At the DFT-PBEsol level, SrCaCuN (Cmcm, no. 63) shows a volume of 20.6 Å³/atom. At the DFT-HSE06 level, thortveitite (scandium disilicate) (under 3 GPa) shows a volume of 11.3 Å³/atom. Measurements on Sc2Si2O7 (C2/m) at ambient pressure find a volume of 11.47 Å³/atom (diffraction). According to r2SCAN+rVV10, NaIn4I5 (R-3m, no. 166) has a volume of 39.3 Å³/atom. According to r2SCAN+rVV10, Co3PdNi2 (P2/m, no. 10) has a volume of 11.4 Å³/atom. According to MEAM (force field), D022 VPt3 (+0.75% equibiaxial strain in (100)) has a volume of 14.6 Å³/atom. Measurements on unstrained VPt3 (I4/mmm) find a volume of 14.36 Å³/atom (diffraction). At the DFT-HSE06 level, Ca2Si3O8 (C2/m, no. 12) shows a volume of 10.4 Å³/atom. According to HSE12s, Cu2SnTe3 (Imm2, no. 44) (under 3 GPa) has a volume of 27.6 Å³/atom. At the PET-MAD-S 1.6 (machine-learned potential) level, SrAg2SiTe4 (I222, no. 23) shows a volume of 30.5 Å³/atom.